DFT results

formula, symmetry, case, method, remark, result, experiment
W2MoS6, Cm, "sheet, 2 layers", PBE+D3(BJ), doubtful, IP 5.2 eV, -
CMo2NTa2, I-4m2, "(100)-oriented surface, 6.5-Å-thick slab", r²SCAN, -, surface energy per unit area 2.2 J/m2, -
alpha-GeS, -, -, rev-vdW-DF2, -, cell volume per atom 21 Å3/atom, volume = 20.54 Å³/atom (diffraction)
CdMg4O5, Immm, "(010)-oriented surface, 6.6-Å-thick slab", PBE, -, IP 5.0 eV, -
AsFMo, R3m, "free-standing 2D crystal, 2L", r²SCAN, doubtful, electron affinity (EA) 5.1 eV, -
Si6Ge5Sn, P1, "Bi substituting for Ge (next to 3 Ge and 1 Si), 1 in 10", GFN1-xTB (tight binding), -, computed occupied-unoccupied gap 0.000 eV, -
Br2Ni, R-3m, "free-standing 2D crystal, 1-layer", r²SCAN+rVV10, -, electron affinity (EA) 4.8 eV, -
GaInN2, Pmc21, "(010)-oriented surface, 17.7-Å-thick slab", PBE, -, surface energy per unit area 1.4 J/m2, -
Ga2SeTe, P3m1, "free-standing 2D crystal, 4L", PBE+D3(BJ), doubtful, IP 5.4 eV, -
AlGa3O6, R3, "Ge atom occupying an Al lattice site, substituted fraction x = 1/4", PBEsol, -, unit-cell parameter a 4.986 Å; cell length c 13.42 Å; average nearest-neighbor distance at the 6-coordinate dopant site 1.964 Å; change in average atomic volume 2.162 %, -
hcp Ni, P63/mmc, "(0001)-oriented surface, 4.1-Å-thick slab", LDA, -, WF 5.5 eV, Ni (Fm-3m): work function = 5.35 eV
HfSiC2, P3m1, "P substituting for C (next to 1 Si), 1 in 16", PBE, -, total magnetization of the cell 0.997 μB; largest local spin magnetic moment μ_spin 0.123 μB, -
WMoSe3Te, C2/m, "sheet, 2 layers", HSE06, -, electron affinity (EA) 3.5 eV, -
Pb4SSeSn2Te4, Cm, -, PET-OMat-S (machine-learned potential), -, cell volume per atom 33 Å3/atom, -
BC3Nb6, C2, "neutral B on the C site (next to 1 C and 8 Nb), 30-atom cell, μ_i = μ_i(pure element)", r²SCAN, -, formation energy E_f -1.1 eV, -
AlInPSb, R3m, -, PBE, -, DOS near E_F (about ±0.2 eV) 0.075 states/eV per atom, -
C3Hf2Zr, P-3m1, "(10-10)-oriented surface, 8.6-Å-thick slab", MACE-MPA-0 (machine-learned potential), -, surface energy per unit area 3.6 J/m2, -
SnGeBi4Te8, C2/m, "sheet, 2 layers", vdW-DF-C09, -, electron affinity (EA) 4.4 eV, -
O8TiZr3, I-42m, "neutral Zr vacancy defect (8-fold site), 24-atom cell, μ_i = μ_i(pure element)", PBE, doubtful, formation energy E_f 16.0 eV, -
TiV3Co8Sn4, Pm-3m, -, PBEsol, -, ρ 9.032 g/cm^3; mean nearest-neighbour (NN) spacing 2.572 Å; unit-cell parameter a 5.952 Å; mean interatomic distance between vanadium and its 8 nearest neighbouring atoms 2.574 Å; mean interatomic distance between titanium and its 8 nearest neighbouring atoms 2.588 Å, -
AlCu, P4/mmm, "(110)-oriented surface, 7.9-Å-thick slab", PBEsol, -, DOS near E_F (about ±0.2 eV) 0.334 states/eV per atom, -
Ga2AlInAs2Bi2, Pm, -, PET-MAD-S 1.6 (machine-learned potential), -, Debye temperature derived from elastic moduli 229.7 K, -
RbKTiCl6, F-43m, "Sn substituting for Ti, 1 in 4", PBEsol, -, unit-cell parameter a 9.836 Å; average nearest-neighbor distance at the 6-coordinate dopant site 2.439 Å; change in average atomic volume 1.668 %, -
AgNO2, Imm2, "sheet, 3 layers", LDA, -, IP 6.4 eV, -